DFT results

Crystal; Space group; Case; experiment; Theory; Remark; Result
CuLaMgP2; No. 156; -; -; HSE; -; "c13 48.86 GPa; c33 132.8 GPa; c44 43.71 GPa; Poisson's ratio from the Hill-averaged bulk and shear moduli 0.248; aggregate compressional wave velocity VP 5.541 km s⁻¹; transverse elastic wave velocity in the polycrystal 3.207 km s⁻¹"
Hg5Se3Te2; R3m; -; -; HSE; -; mean atomic volume 32 A^3/atom
NiIrZrCd; No. 216; -; -; GGA-PBEsol; -; "DOS within ~0.2 eV of EF 0.628 states/eV per atom; average Fermi velocity 4.425 10⁵ m/s; c11 172.5 GPa; c12 181.5 GPa; c44 78.13 GPa"
Mn2Ge; P63/mmc; -0.5% biaxial strain in the (0001) plane; -; r2SCAN+SOC; -; magnetic moment 2.1 μB/atom
Ni10SnMn; No. 12; -; -; SOGGA; -; mean atomic volume 11 A^3/atom
CsYSe2; P-3m1; -; -; SCAN; doubtful: it includes the strain energy of another functional's geometry; heat of formation -2.0 eV/atom
ZnBeGeTe4; No. 82; -; -; HSE; -; calculated electronic band gap 0.9 eV
KHClI; Pm; at 2 GPa; -; r²SCAN; without LO-TO splitting; highest optical phonon frequency at Γ 1295 cm^-1
Ga2ZnSc3; No. 123; -; -; HSE; -; DOS within ~0.2 eV of EF 0.391 states/eV per atom
cadmium(II) telluride (CdTe); No. 194; -; -; GGA-PBEsol; -; lowest optical phonon frequency at Γ (imaginary shown as negative) 62.40 cm^-1
Si2SnGe; Cc; -1% uniaxial strain along [001]; -; MS-PBEl; -; mean atomic volume 24 A^3/atom
L12 Pt3In; Pm-3m; +2.25% uniaxial strain along [111]; unstrained Pt3In (Pm-3m): volume = 15.86 Å³/atom (diffraction); optB88-vdW; -; mean atomic volume 17 A^3/atom
AlCuPtTi; No. 216; -; -; MS-B86bl; -; heat of formation -0.8 eV/atom
W2TiC2; No. 71; lattice fixed to that of TiV2C2; -; r²SCAN; -; "DOS within ~0.2 eV of EF 0.519 states/eV per atom; Drude plasma energy ħω_p averaged over directions 5.246 eV; direction-averaged ρλ 8.939 10⁻¹⁶ Ω m²"
wolfram (W); No. 223; +1% [110] uniaxial strain; -; BEEF-vdW; -; lowest optical phonon frequency at Γ (imaginary shown as negative) 96.56 cm^-1
ScPdAs; F-43m; on the lattice of ScPdSb; -; r2SCANh; -; calculated lowest direct band-gap energy E_dir 0.451 eV